DFT results

Formula & Symmetry & Case & Theory & Result & measured \\
\hline
rhombohedral AlIO$_{3}$Ti & R$\bar{3}$, rhombohedral & - & r2SCAN & density 3.38 g/cm³; cohesive energy 5.77 eV/atom & - \\
cubic PdSiSr & P2$_{1}$3, cubic & - & PBEsol & product of λ and the phonons' mean square energy 82 meV²; logarithmic mean energy of the phonons that couple 14.8 meV & - \\
rhombohedral AlCoO$_{6}$Sm$_{2}$ & R$\bar{3}$, rhombohedral & - & r2SCAN+U, Reuss's bound at 300 K & Reuss bulk modulus at 300 K by r2SCAN+U 204.5 GPa & - \\
hexagonal HfRuSi & P$\bar{6}$2m, hexagonal & - & r2SCAN+rVV10 & highest plasma frequency of any direction 6.57 eV; difference between the highest and the lowest plasma frequency 4.46 eV & - \\
rhombohedral gallium(III) sulfide (Ga$_{2}$S$_{3}$) & R$\bar{3}$m, rhombohedral & - & r2SCAN & electronic permittivity 8.38 & Ga2S3 (γ, F-43m): electronic permittivity 5.8 (298 K, infrared reflectivity) \\
hexagonal CuS$_{2}$Ta & P6$_{3}$/mmc, hexagonal & - & r2SCAN & net magnetic moment 0.00 μB/atom & - \\
triclinic BrMoTe$_{4}$ & P$\bar{1}$, triclinic & - & r2SCAN+rVV10 & net magnetic moment 0.00 μB/atom & - \\
LN-type zinc metatitanate & - & gap: HSE06 & the Bethe-Salpeter equation (on r2SCAN's bands, from HSE06's gap) & photon energy of the first bright exciton (counted from HSE06's gap) 4.13 eV & - \\
hexagonal BIr$_{3}$Zr$_{5}$ & P6$_{3}$/mcm, hexagonal & - & a learned potential, quasi-harmonic to first order, on a structure that the potential relaxed and DFT didn't & thermal expansion along c at 300 K by a learned potential 16.2 10⁻⁶/K & - \\
rhombohedral CoHf$_{2}$Re$_{3}$ & R$\bar{3}$m, rhombohedral & - & r2SCAN & largest atomic moment 1.59 μB; magnetisation 0.24 T; size of the spin polarisation at Fermi level 11 %; lead of parallel spins over the best other order 5.5 meV per magnetic atom & - \\
rhombohedral potassium graphite (KC$_{8}$) & R3m, rhombohedral & - & r2SCAN+rVV10, from the optical spectrum & plasma energy of the free electrons 4.10 eV & KC8 (Fddd): plasma energy 5.8 eV (unscreened, graphite intercalation compound, EELS) \\
orthorhombic Mg$_{2}$Pd & Pnma, orthorhombic & - & r2SCAN & volume 17.5 Å³/atom & - \\
monoclinic HgI$_{4}$ & C2/c, monoclinic & - & r2SCAN+rVV10, from the optical spectrum & plasma energy of the free electrons 4.25 eV & - \\
Pt4Cu4Zn & I4/mmm & - & r2SCAN & density 14.94 g/cm³; energy above competing phases 99 meV/atom; cohesive energy 4.60 eV/atom; states at Fermi level 0.52 per eV per atom & - \\
cubic lithium chloride (LiCl) & F$\bar{4}$3m, cubic & - & HSE06 & calculated least direct gap 7.45 eV & LiCl (Fm-3m): band gap 9.4 eV \\
Na2H(OH) & R3m & - & r2SCAN, of the electrons alone, at long wavelengths & refractive index 1.532; birefringence 0.044 & - \\
tetragonal Br$_{6}$HfRb$_{2}$ & I4/m, tetragonal & - & HSE06 & calculated band gap 4.28 eV & - \\
monoclinic H$_{3}$NaSSe & Cc, monoclinic & - & r2SCAN & static dielectric constant 5.4 & - \\
tetragonal sodium orthoniobate (Na$_{3}$NbO$_{4}$) & I$\bar{4}$2m, tetragonal & - & r2SCAN, of the electrons alone, at long wavelengths & refractive index 1.596; birefringence 0.003 & - \\
orthorhombic CaPd & Cmcm, orthorhombic & - & r2SCAN, for the best-conducting or the mean polarisation & energy of the lowest plasmon for the best-conducting or the mean polarisation 6.87 eV & - \\
LaAlSi & P63/mmc & - & phonons alone in PBEsol, at 300 K & mean free path of electrons at 300 K 14.5 nm & - \\
monoclinic Nb$_{5}$S$_{2}$Se$_{2}$ & C2/m, monoclinic & - & r2SCAN & spin polarisation of the current, negative for the minority spin 0.0 %; lowest plasma frequency of any direction 2.72 eV; highest plasma frequency of any direction 3.82 eV; resistivity times mean free path 20.6 10⁻¹⁶ Ω m²; product of resistivity and mean free path along the best axis 14.7 10⁻¹⁶ Ω m²; resistivity times mean free path, along the worst axis 27.1 10⁻¹⁶ Ω m² & - \\
trigonal Br$_{3}$Cl$_{3}$Cu$_{2}$Zr & P3, trigonal & - & r2SCAN & net magnetic moment 0.00 μB/atom & - \\
monoclinic bismuth cobaltite (BiCoO$_{3}$) & Cc, monoclinic & - & r2SCAN+U & calculated band gap 1.43 eV & BiCoO3 (tetragonal perovskite, P4mm): band gap 1.7 eV (powder, soft X-ray emission and absorption) \\